Within LDA, rhombohedral PdGeO$_2$ [R$\bar{3}$m] is found to have a density of states within about 0.2 eV of the Fermi level of 0.622 states/eV per atom and a mean Fermi velocity of 2.511 10⁵ m/s. Within r2SCAN, hexagonal ScBe$_5$ [P6/mmm] (-1.5% (0001) biaxial strain) is found to have a volume of 10 Å³ per atom. Within PET-OMat-S (machine-learned potential), trigonal AlLiS$_2$ [P3m1] (+3% (0001) biaxial strain) is found to have an energy relative to the unstrained cell of 12.10 meV/atom and a mean in-plane stress, positive in tension of 3.063 GPa. triclinic Ni$_3$LiNa$_2$O$_6$ [P$\bar{1}$] (-4.5% equibiaxial strain in (010), other strain components zero) was studied in PBEsol, where its net moment equals 0.2 μB per atom. Within MACE-MPA-0 (machine-learned potential), Ni [I4/mmm] is found to have a volume of 11 Å³ per atom. Experimentally, Ni (Fm-3m) has a volume of 10.94 Å³/atom (293 K, diffraction). Within PBEsol, Ta3Nb3Sn2 [Pmm2] is found to have a calculated band gap of 0.0 eV. Within PBE, CuZr [Cm] (+1.5% biaxial strain in the (010) plane) is found to have a density of states within about 0.2 eV of the Fermi level of 1.048 states/eV per atom, an energy relative to the unstrained cell of 3.829 meV/atom and a mean in-plane stress, positive in tension of 2.210 GPa. monoclinic SnGeSi$_2$O$_8$ [Pm] was studied in rigid-ion Morse (force field) (remark: without LO-TO splitting), where its top optical phonon equals 969 cm⁻¹. wurtzite InAs [P6$_3$mc] was studied in LDA, where its lowest optical phonon at the zone centre (negative if imaginary) equals 38.64 cm⁻¹. NaCl-type NaBr (-2.4% (001) biaxial strain) was studied in CHGNet 0.3.0 (machine-learned potential), where its volume equals 27 Å³ per atom. As measured, unstrained NaBr (Fm-3m) has a volume of 26.64 Å³/atom (diffraction). Within LDA, cuprite Cu$_2$O (+2.4% (110) biaxial strain) is found to have a calculated smallest direct gap of 0.478 eV. Experiment gives unstrained Cu2O (Pn-3m) a band gap of 2.0 eV (0 K). Within MACE-MPA-0 (machine-learned potential), hexagonal Ag$_2$Y [P6/mmm] is found to have an energy of formation of -0.3 eV per atom. Experiment gives Ag2Y (I4/mmm) a formation enthalpy of -0.2757 eV/atom (high-temperature direct synthesis calorimetry). PtCo3Ge2Si2 [Pm] was studied in MS2 (remark: doubtful: it includes the strain energy of another functional's geometry), where its energy of formation equals -0.4 eV per atom. trigonal Co$_5$Ru$_2$Ge$_2$Si$_2$ [P3m1] was studied in MACE-MPA-0 (machine-learned potential), where its lowest optical phonon at the zone centre (negative if imaginary) equals 60.72 cm⁻¹. Within r²SCAN+D3(BJ), tetragonal CaK$_2$H$_2$Cl$_2$ [P4/mmm] (remark: doubtful: it includes the strain energy of another functional's geometry) is found to have an energy of formation of -1.5 eV per atom. monoclinic ZrBr$_4$ [P2/c] was studied in rev-vdW-DF2, where its calculated smallest direct gap equals 2.730 eV. Within r²SCAN0, LaZnPO [P4/nmm] is found to have a calculated band gap of 2.4 eV. In the lab, it shows a band gap of 1.5 eV (approximate). monoclinic Mo$_3$W [P2/m] (+4.5% [100] uniaxial strain) was studied in PBEsol, where its lattice constant a equals 2.835 Å, its lattice constant b equals 4.375 Å, its lattice constant c equals 5.137 Å, its density equals 12.51 g/cm³, its mean distance to the nearest neighbour equals 2.695 Å and its shortest distance from Mo to its first shell of neighbours equals 2.694 Å. hexagonal ZnNaCO$_3$F [P$\bar{6}$m2] (pressure: 6 GPa) was studied in GW (G₀W₀@PBE), where its calculated smallest direct gap equals 4.951 eV. Within PBE+D3(BJ), monoclinic AlPS$_2$Te$_2$ [C2] is found to have an energy of formation of -0.3 eV per atom. Within r2SCAN, rock-salt VC is found to have a volume of 9 Å³ per atom. When VC (Fm-3m) is measured, the volume is 9.14 Å³/atom (diffraction). ReSTe [P63mc] was studied in LDA, where its bulk modulus equals 70 GPa. YAl3 [Fm-3m] was studied in rev-vdW-DF2, where its density of states within about 0.2 eV of the Fermi level equals 0.586 states/eV per atom. tetragonal Al$_4$CuRh [I422] was studied in PET-OMat-S (machine-learned potential), where its lowest optical phonon at the zone centre (negative if imaginary) equals 126.5 cm⁻¹. rhombohedral CrKS$_2$ [R$\bar{3}$m] was studied in PBEsol, where its volume equals 20 Å³ per atom. In experiments on it, the volume is 19.99 Å³/atom (diffraction). tetragonal Al$_2$YLaO$_6$ [I$\bar{4}$2m] (pressure: 1.5 GPa) was studied in HSEsol, where its calculated smallest direct gap equals 5.089 eV. orthorhombic TiZrSi$_2$ [Pmc2$_1$] was studied in PBE, where its energy of formation equals -0.8 eV per atom. Within PBE, L12 GaPt$_3$ (+4.5% [001] uniaxial strain) (remark: doubtful) is found to have an energy relative to the unstrained cell of 17.49 meV/atom. Within RPBE, cubic SnZrBa$_2$O$_6$ [Fm$\bar{3}$m] (+1.5% [111] uniaxial strain) is found to have a calculated band gap of 3.6 eV. Experimentally, unstrained BaZr0.5Sn0.5O3 (alloy, Pm-3m) has a band gap of 4.2 eV (UV-vis diffuse reflectance at room temperature). Within PBEsol, LiCd5O3F5 [R3m] (remark: doubtful) is found to have a hole mass (harmonic mean over directions) of 1.756 m_e. Within PBEsol, tetragonal Ti$_2$SrPbO$_6$ [P4mm] is found to have a lowest optical phonon at the zone centre (negative if imaginary) of -68.76 cm⁻¹, a mean electronic relative permittivity of 6.995, a long-wavelength refractive index (mean over directions) of 2.645 and a birefringence (extraordinary less ordinary index) of -0.118. Experiment gives Pb0.5Sr0.5TiO3 (alloy) a refractive index of 2.27 (film, at 532 nm). cubic ScAgCs$_2$F$_6$ [Fm$\bar{3}$m] was studied in PBE, where its calculated band gap equals 3.7 eV.